{"compound": "SnGeSi2O8", "space_group": "Cmm2", "method": "PET-MAD-S 1.6 (machine-learned potential)", "arithmetic mean of the Voigt and Reuss shear moduli [GPa]": 154.1, "Young's modulus (Voigt–Reuss–Hill average) [GPa]": 384.0, "Poisson's ratio (Hill)": 0.246, "polycrystalline longitudinal sound velocity [km/s]": 8.989, "polycrystalline transverse sound velocity [km/s]": 5.220, "elastic Debye temperature θD [K]": 823.4}
{"compound": "B4PAsSb2", "space_group": "I-42m", "system": "(001) biaxial strain, ε = +1.5%", "method": "r²SCAN", "out-of-plane strain normal to (001) [%]": -0.762}
{"compound": "Ga2AgPSe2", "space_group": "I-4m2", "method": "GGA-PBEsol", "remark": "doubtful: the gap is so narrow that the bands may be inverted", "direction-averaged hole mass mh (harmonic mean) [m_0]": 0.102}
{"compound": "Li2Ba2ZrSe5", "space_group": "C2/m", "method": "r²SCAN", "volume per atom [Å^3/atom]": 26.6}
{"compound": "cesium dichlorobromide (CsBrCl2)", "space_group": "R-3m", "method": "r²SCAN", "minimum optical phonon frequency ω_min at the Γ point (imaginary modes negative) [1/cm]": 58.28, "⟨ε∞⟩": 3.159, "mean long-wavelength refractive index": 1.777, "optical birefringence (extraordinary minus ordinary)": 0.549}
{"compound": "ZnSc2O4", "space_group": "Fd-3m", "method": "r²SCAN", "volume per atom [Å^3/atom]": 11.9}
{"compound": "Lu2BiSbO6", "space_group": "R3", "system": "+1% biaxial strain in the (0001) plane, other dimensions held", "method": "HSE06+BSE", "refractive index at 589 nm including excitonic effects": 2.356}
{"compound": "Fe-Ru compound Fe5Ru", "space_group": "C2/m", "method": "r²SCAN", "mean bond length between the Ru site and its 14 nearest neighbours [Å]": 2.685}
{"compound": "lutetium cobalt germanide LuCo2Ge2", "space_group": "I4/mmm", "method": "r²SCAN", "remark": "without LO-TO splitting", "maximum zone-center phonon frequency (no LO-TO splitting) [1/cm]": 316}
{"compound": "lanthanum cobalt tin boride LaCo2Sn2B", "space_group": "P4/mmm", "method": "optB88-vdW", "density of states within about 0.2 eV of the Fermi energy [states/eV per atom]": 0.858, "spin polarization near the Fermi level [%]": -14.30, "max. atomic spin moment ms [μ_B]": 0.677}
{"compound": "beta-cristobalite SiO2", "space_group": "I-42d", "system": "+1.6% biaxial strain in the (001) plane", "experiment": "unstrained SiO2 (P3221): volume = 12.56 Å³/atom (diffraction)", "method": "LDA", "volume per atom [Å^3/atom]": 15.1}
{"compound": "AlGaAsSb", "space_group": "P3m1", "method": "LDA", "calculated band gap [eV]": 0.33}
{"compound": "tin cobalt germanide SnCoGe", "space_group": "F-43m", "method": "AM05", "density of states within about 0.2 eV of the Fermi energy [states/eV per atom]": 0.523, "average electron speed at the Fermi level [10⁵ m/s]": 5.689, "arithmetic mean of the Voigt and Reuss shear moduli [GPa]": 37.63, "Young's modulus (Voigt–Reuss–Hill average) [GPa]": 102.4, "C11 [GPa]": 188.8, "C12 [GPa]": 88.67}
{"compound": "mercury copper oxide HgCu3O2", "space_group": "P2", "method": "optB88-vdW", "remark": "doubtful: it includes the strain energy of another functional's geometry", "formation energy [eV atom⁻¹]": -0.44}
{"compound": "manganese iron copper nitride MnFe2CuN", "space_group": "P4/mmm", "method": "r²SCAN", "remark": "without LO-TO splitting", "maximum zone-center phonon frequency (no LO-TO splitting) [1/cm]": 755}
{"compound": "SnGeO2", "space_group": "P4mm", "system": "(001) biaxial strain, ε = -4.5%", "method": "rVV10", "elastic strain energy [meV per atom]": 42.68, "avg. in-plane stress (+ = tension) [GPa]": -9.525}